{"compound": "orthorhombic Zn3BeS4", "space_group": "Pmm2, No. 25", "method": "DFT (r2SCAN)", "volume [Å³/atom]": 18.2}
{"compound": "rhombohedral Na3Ag3Sb2", "space_group": "R-3m, No. 166", "method": "r2SCAN+rVV10", "volume [Å³/atom]": 25.3}
{"compound": "cubic RhBe", "space_group": "P2_13, No. 198", "method": "DFT (r2SCAN)", "volume [Å³/atom]": 11.0}
{"compound": "SrTa2N4", "space_group": "P2/c", "method": "r2SCAN+rVV10", "volume [Å³/atom]": 14.6}
{"compound": "cubic BaBi3", "space_group": "Pm-3m, No. 221", "method": "DFT (r2SCAN)", "volume [Å³/atom]": 34.1}
{"compound": "Nb2Mo2O11", "space_group": "C2/m", "method": "r2SCAN+D4", "volume [Å³/atom]": 13.2}
{"compound": "orthorhombic Cs2GeI3Cl", "space_group": "Imm2, No. 44", "method": "r2SCAN+rVV10", "volume [Å³/atom]": 43.3}
{"compound": "hexagonal strontium metagermanate", "space_group": "P6_3/mmc, No. 194", "method": "DFT (r2SCAN)", "volume [Å³/atom]": 11.7, "experiment": "SrGeO3 (C2/c): volume = 15.91 Å³/atom (293 K, diffraction)"}